hybrid DFT (HSE06) predicts that a (10-10) slab of Na6OTe2 (P-3m1) (5.9 Å film) has an EA of 3.43 eV.
SOGGA gives a substitutional Sb impurity at the Si site (SbSi) in Al3CuLa3Si2 (P31m) (1 in 6) a substitution energy E_sub of -0.32 eV.
DFT (r2SCAN) predicts that a neutral vacant Ga site (VGa) in FeGaNi6 (P4/mmm) (32-atom cell, from the pure elements) has a defect formation enthalpy ΔH_f of 2.85 eV.
DFT (PBEsol) gives AgCs4CuNb2S8 (F222) an atomic volume of 30.6 Å3/atom.
hybrid DFT (HSE06) gives a (110) slab of cubic BaF2 (Fm-3m) (10.9 Å film) a calculated band-gap energy of 7.23 eV. Measurements on bulk BaF2 (Fm-3m) find a band gap of 10.6 eV (probably a direct gap, at 298 K, by two-photon absorption).
PBEsol+D3 gives BaInP (Pnma) an average DOS within approximately ±0.4 eV of the Fermi level of 0.233 states/eV per atom.
DFT (r2SCAN) predicts that Ga4IrRh2Sr (R-3m) has an average DOS within approximately ±0.4 eV of the Fermi level of 0.376 states/eV per atom.
DFT (PBEsol) gives Fe5Co3PtNi (P4mm) an atomic volume of 11.5 Å3/atom.
r²SCAN+rVV10 predicts that CHfSZr (R3m) has a calculated band-gap energy of 0.00 eV.
rVV10 predicts that a freestanding sheet of STe3Ti2 (Pm) (1 layer) has an average DOS within approximately ±0.2 eV of the Fermi level of 0.411 states/eV per atom.
DFT (r2SCAN) gives a (11-20) slab of AsInTeZn (R3m) (10.7 Å film) a surface energy of 0.46 J/m².
rev-vdW-DF2 gives a (100) slab of HfMgZn (P4/nmm) (6.4 Å film) an average DOS within approximately ±0.2 eV of the Fermi level of 0.766 states/eV per atom.